Calculated properties

Compound	Symmetry	System	Method	Remark	Result	experiment
1T-SiTe2	P-3m1	As substituting for Te, 1 in 36	HSE06+D3(BJ)	doubtful: it includes the strain energy of another functional's geometry	ΔE_sub 0.7 eV	-
SrNi2Si	#59	neutral point defect Si_Ni, 32-atom cell	DFT-PBEsol	-	N(E) within ~0.4 eV of E_F 0.504 states/eV per atom	-
Cu2In3Ga	P-4m2	Ag substituting for In (site 2 of 3), 1 in 12	r²SCAN+SOC	-	N(E) within ~0.4 eV of E_F 0.319 states/eV per atom	-
SrNbO3(11-20) surface	#167	8.5 Å film	DFT-r2SCAN	-	γ_surf 1.4 J m⁻²	-
SrYPb6	#225	neutral point defect Sr_Pb, 32-atom cell	WC	-	N(E) within ~0.4 eV of E_F 0.476 states/eV per atom	-
In6P5As	#6	point defect Se_As, 1 in 4	DFT-HSE06	-	computed largest eigenvalue gap in the neighborhood of the Fermi level 1.085 eV; computed E_LUMO − E_HOMO 0.000 eV	-
PtNi2	-	(001) thin film, about 11 Å thick, with Co for the outermost Ni	DFT-HSE06	-	computed bandgap energy 0.0 eV	-
SnHfNb2S8	P2/m	neutral Sn-on-Nb antisite (site 1 of 2), 24-atom cell	r²SCAN+D3(BJ)	-	N(E) within ~0.4 eV of E_F 0.369 states/eV per atom	-
AgSbS	#62	point defect P_S, 1 in 8	DFT-r2SCAN	-	cell length a 12.36 Å; b-axis lattice constant 4.271 Å; c 6.142 Å; mean distance between the dopant and its 4 nearest neighbours 2.436 Å; lattice volume change on a per-atom basis -0.538 %	-
diiron phosphide	#62	-	DFT-HSE06	-	computed bandgap energy 0.0 eV	Fe2P (P-62m): band gap 0 eV (metallic, no gap)
Zr4FeAg	#124	-	DFT-HSE06	doubtful: it includes the strain energy of another functional's geometry	formation energy per atom 0.2 eV per atom	-
MgV2P2O10	C2/m	neutral O vacancy (site 1 of 4), 30-atom cell	DFT-r2SCAN	-	computed largest eigenvalue gap in the neighborhood of the Fermi level 1.603 eV; computed E_LUMO − E_HOMO 0.000 eV	-